{"formula": "pyrite-type OsSe2", "xc": "PET-OMAD-S (machine-learned potential)", "shear modulus (Hill average) [GPa]": 98.45, "Young's modulus (Hill average) [GPa]": 244.9, "elastic constant C11 [GPa]": 325.1, "elastic constant C12 [GPa]": 76.72, "elastic constant C44 [GPa]": 84.24, "Poisson's ratio (Hill average)": 0.244}
{"formula": "CsK3Br4", "sg": "Pm-3m", "xc": "GGA-PBE", "shear modulus (Hill average) [GPa]": 6.60, "Young's modulus (Hill average) [GPa]": 16.86, "highest zone-centre vibration of the computed cell [cm⁻¹]": 111.0, "energy of mixing from KBr and CsBr in the Fm-3m structure [meV/atom]": 28.95, "Poisson's ratio (Hill average)": 0.277, "longitudinal speed of sound in a polycrystal [km/s]": 2.740}
{"formula": "Na2O", "sg": "Fm-3m", "xc": "GGA-PBEsol", "shear modulus (Hill average) [GPa]": 31.84, "Young's modulus (Hill average) [GPa]": 78.43, "elastic constant C11 [GPa]": 107.4, "elastic constant C12 [GPa]": 19.31, "elastic constant C44 [GPa]": 25.58, "Poisson's ratio (Hill average)": 0.231}
{"formula": "c-BN", "xc": "DFT-LDA", "shear modulus (Hill average) [GPa]": 402.2, "Young's modulus (Hill average) [GPa]": 904.2, "elastic constant C11 [GPa]": 820.3, "elastic constant C12 [GPa]": 191.3, "elastic constant C44 [GPa]": 474.1, "measured": "shear modulus 405 GPa (cubic, polycrystal, 298 K), Young's modulus 850 GPa (cubic, polycrystal, bulk, 100 nm indent depth, nanoindentation), C11 820 GPa (cubic (c-BN)), C12 190 GPa, C44 480 GPa"}
{"formula": "HfWMoC3", "sg": "P3m1", "xc": "PET-OMAD-S (machine-learned potential)", "shear modulus (Hill average) [GPa]": 144.2, "Young's modulus (Hill average) [GPa]": 371.0, "elastic constant C11 [GPa]": 456.9, "elastic constant C12 [GPa]": 168.7, "elastic constant C13 [GPa]": 229.4, "elastic constant C33 [GPa]": 440.5}